At the DFT (LDA) level, Si2CGe (space group P-6m2, No. 187) shows a V/N of 19.9 Å³/atom. According to rVV10, L12 Cu3Ag (space group Pm-3m, No. 221) (biaxially strained by -1% in the (001) plane) has a calculated bandgap of 0.00 eV. At the DFT-r2SCAN level, CsCl-type CsI (space group Pm-3m) shows a V/N of 49.0 Å³/atom. Experiment gives CsI (Pm-3m) a volume of 47.62 Å³/atom (diffraction). At the DFT-PBE level, NaAlSi (space group P4/nmm) (+0.5% biaxial strain in the (110) plane) shows an average DOS within approximately ±0.2 eV of the Fermi level of 0.137 states/eV per atom, a strain energy of 0.128 meV/atom and a mean in-plane stress (negative in compression) of 0.332 GPa. According to PBE+D3(BJ), B8N6PAs (space group Pmm2, No. 25) (P = 4.5 GPa) has an a-axis lattice constant of 2.679 Å, a lattice parameter b of 12.07 Å, a c-axis lattice parameter of 4.760 Å, a theoretical density of 2.982 g/cm3, a mean nearest-neighbour distance of 1.516 Å and a minimum first-shell coordination distance d_min of N of 1.352 Å. According to rev-vdW-DF2, ZnGeO2 (space group P4mm, No. 99) has a theoretical density of 4.982 g/cm3, a mean nearest-neighbour distance of 2.051 Å, an a-axis lattice constant of 3.830 Å, a c-axis lattice parameter of 11.59 Å and an average of the 4 shortest interatomic distances from the Ge site of 2.143 Å. At the r²SCAN+rVV10 level, HfZrTiO6 (space group Imm2, No. 44) (remark: doubtful: it includes the strain energy of another functional's geometry) shows a ΔEf of -3.61 eV/atom. At the DFT-PBEsol level, Hg2SeTe (space group P3m1, No. 156) (uniaxial strain ∥ [11-20]: +3%) shows an average lateral strain of -1.127 %. According to DFT-r2SCAN, Rb5Fe2VO6 (space group I-42d) has a maximum atom-resolved spin moment of 3.470 μB. At the DFT-PBE level, Pb2CoReO6 (space group I4/m, No. 87) shows a theoretical density of 9.791 g/cm3, a mean nearest-neighbour distance of 2.085 Å, an a-axis lattice constant of 5.556 Å, a c-axis lattice parameter of 8.303 Å and an average of the 12 shortest interatomic distances from the Pb site of 2.840 Å. At the rev-vdW-DF2 level, SnGeSTe (space group R3m, No. 160) shows a V/N of 26.3 Å³/atom. According to TPSS, Cd4SnS3Te2 (space group I4mm, No. 107) has a calculated bandgap of 0.00 eV. At the DFT-r2SCAN level, GeSi11 (space group Cm, No. 8) shows a mh* (harmonic average over directions) of 0.251 m0. According to PBE+D3(BJ), TaWS2Se2 (space group P3m1, No. 156) has an average DOS within approximately ±0.2 eV of the Fermi level of 0.427 states/eV per atom. According to DFT-PBEsol, Sc2InGaSe6 (space group R3, No. 146) has an a-axis lattice constant of 6.718 Å, a c-axis lattice parameter of 18.07 Å, a theoretical density of 5.278 g/cm3, a mean nearest-neighbour distance of 2.618 Å, a minimum first-shell coordination distance d_min of Se of 2.586 Å and a first-shell Se bond distance (max.) of 2.825 Å. At the GW (G₀W₀@PBE) level, InF3 (space group Pm-3m, No. 221) (biaxially strained by -1.2% in the (001) plane) shows a calculated direct gap Eg,dir of 8.328 eV. Experimentally, unstrained InF3 (R-3c) has a band gap of 8.2 eV.